Q: What does r2SCAN+rVV10 give for Sr4H4I3Br (space group Pmm2)?
A: The volume is 24.6 Å³/atom.

Q: What does r2SCAN meta-GGA give for InMo3Se3 (space group P63/m)?
A: The volume is 22.8 Å³/atom.

Q: What does r2SCAN meta-GGA give for Rb3LuGe3O9 (space group P212121)?
A: The volume is 18.2 Å³/atom.

Task: estimate the r2SCAN meta-GGA result for ThPd2Tl (space group Fm-3m).
Answer: volume 21.4 Å³/atom

Q: What does r2SCAN+rVV10 give for ZnAl2SiP4 (space group P2221)?
A: The volume is 19.6 Å³/atom.

Task: estimate the r2SCAN+rVV10 result for MgRuGe (space group I4mm).
Answer: volume 15.0 Å³/atom

Task: estimate the r2SCAN meta-GGA result for Th3Si2 (space group P4/mbm).
Answer: volume 25.7 Å³/atom
As measured, it has a volume of 25.50 Å³/atom (diffraction).

Q: What does r2SCAN+D4 give for SbS2F7 (space group P1)?
A: The volume is 17.1 Å³/atom.

Q: What does r2SCAN meta-GGA give for SrMg2Ag (space group Cmcm)?
A: The volume is 27.1 Å³/atom.

Task: estimate the DFT (PBEsol) result for CsRbCoH5 (space group P21/m).
Answer: volume 16.7 Å³/atom

Q: What does r2SCAN meta-GGA give for Ti2Ge2SbTe (space group P4/nmm)?
A: The volume is 20.2 Å³/atom.

Q: What does r2SCAN meta-GGA give for Cd3(BO3)2 (space group C2/m)?
A: The volume is 12.2 Å³/atom.
When Cd3(BO3)2 (Pnnm) is measured, the volume is 11.70 Å³/atom (290 K, diffraction).

Task: estimate the r2SCAN meta-GGA result for Zr3V3Ga8 (space group Immm).
Answer: volume 16.5 Å³/atom

Task: estimate the r2SCAN meta-GGA result for RbSeO2F (space group Ama2).
Answer: volume 20.4 Å³/atom

Task: estimate the r2SCAN meta-GGA result for YFe2Al2 (space group I4/mmm).
Answer: volume 17.2 Å³/atom

Task: estimate the r2SCAN meta-GGA result for Li10Zr6S17 (space group C2/m).
Answer: volume 18.4 Å³/atom

Q: What does DFT (PBEsol) give for Li2BaPd2 (space group P4/mmm)?
A: The volume is 20.5 Å³/atom.

Task: estimate the r2SCAN meta-GGA result for LaP (space group P63/mmc).
Answer: volume 28.7 Å³/atom
Measurements on LaP (Fm-3m) find a volume of 27.18 Å³/atom (diffraction).

Q: What does r2SCAN meta-GGA give for InI (indium(I) iodide) (space group Cmcm)?
A: The volume is 37.8 Å³/atom.
Experimentally, it has a volume of 37.35 Å³/atom (diffraction).

Task: estimate the r2SCAN meta-GGA result for ThAsN (space group I4/mmm).
Answer: volume 21.1 Å³/atom

Task: estimate the r2SCAN+rVV10 result for BaTa2S4 (space group Pmm2).
Answer: volume 21.8 Å³/atom

Task: estimate the r2SCAN+rVV10 result for rock-salt radium selenide (space group Fm-3m).
Answer: volume 39.4 Å³/atom

Task: estimate the r2SCAN+rVV10 result for Cs2AgVS4 (space group Fddd).
Answer: volume 30.3 Å³/atom
Experimentally, it has a volume of 30.87 Å³/atom (diffraction).

Task: estimate the r2SCAN+rVV10 result for In9Ta4F24 (space group P-1) (spin polarization neglected).
Answer: volume 17.3 Å³/atom

Q: What does r2SCAN meta-GGA give for LiRu2Rh2 (space group R3m)?
A: The volume is 13.6 Å³/atom.

Task: estimate the r2SCAN meta-GGA result for PbHg(SCN)4 (space group I222).
Answer: volume 21.1 Å³/atom

Q: What does r2SCAN meta-GGA give for KHg2In2 (space group I4/mmm)?
A: The volume is 28.9 Å³/atom.

Q: What does r2SCAN meta-GGA give for CaRhHgH (space group P-6m2)?
A: The volume is 17.0 Å³/atom.

Task: estimate the r2SCAN meta-GGA result for K2ZnSnAs2 (space group P3m1).
Answer: volume 29.2 Å³/atom

Task: estimate the r2SCAN+rVV10 result for ScTeCl (space group Cccm).
Answer: volume 29.9 Å³/atom

Task: estimate the r2SCAN+rVV10 result for zinc-blende ZnSe (space group F-43m).
Answer: volume 22.5 Å³/atom
In experiments on it, the volume is 22.76 Å³/atom (diffraction).

Task: estimate the r2SCAN meta-GGA result for Zn2TaN3 (space group Cmc21).
Answer: volume 12.6 Å³/atom